First-principles data

Formula & Symmetry & System & Theory & Computed energy band gap [eV] & experiment \\
\hline
Hf₃S₂Se₃Te & Cm, no. 8 & in the unit cell of Mo₃S₂Se₃Te & PBEsol & 0.00 & - \\
potassium tin arsenide KSnAs & R3m, no. 160 & - & r²SCAN & 0.87 & KSnAs (P63mc): optical gap = 0.65 eV (from a Tauc plot for an indirect gap, at an unstated temperature, by diffuse reflectance) \\